DFT results

Crystal	Space group	Case	Method	Remark	Result	measured
Sr3SiO5	I4/mcm	(112) surface	DFT (r2SCAN)	-	r2SCAN-calculated energy of nondissociative adsorption of CH4 -0.21 eV	-
(10-2) InNb3O9 surface	P21/m	-	band alignment in G0W0 (on r2SCAN's bands)	about 0.4 eV less on a face of like energy; the crystal distorts in a learned potential	quasiparticle ionisation energy (IE) from G_0W_0 8.65 eV; EA (G0W0, most stable surface) 4.59 eV	-
CoSc16Ge15O56	R-3m	-	DFT (r2SCAN)	the magnetic order is undecided	maximum on-site magnetic moment 0.87 μB; μ_0M_s 0.01 T	-
BaAg2SnS4	P3121	-	DFT (r2SCAN)	-	V/N 26.1 Å3/atom	BaAg2SnS4 (I222): volume 24.78 Å³/atom (diffraction)
Ti3P	Cmcm	-	DFT (r2SCAN)	-	magnetic moment 0.00 μB/atom	-
Li2FeGaO4	Pc	-	DFT (r2SCAN)	-	maximum on-site magnetic moment 3.60 μB; μ_0M_s 0.00 T; energy of the lowest non-ferromagnetic order relative to the ferromagnetic state -204 meV per magnetic atom	-
HfNi2Si3	I4/mmm	(114) surface	the study of adsorption in BEEF-vdW (on RPBE's structures)	-	BEEF-vdW ensemble spread of the H* binding energy 0.06 eV	-
Ag18Bi5PdSe18	P1	-	r2SCAN+rVV10	-	E_f -0.17 eV/atom	-